{"formula": "2H-WS2", "case": "two-dimensional structure, thickness of 2 layers", "xc": "r2SCAN+rVV10", "calculated band gap [eV]": 1.6, "lab value": "WS2 (monolayer 1H, P63/mmc): optical gap 2.1 eV (monolayer, 78 K, photoluminescence)"}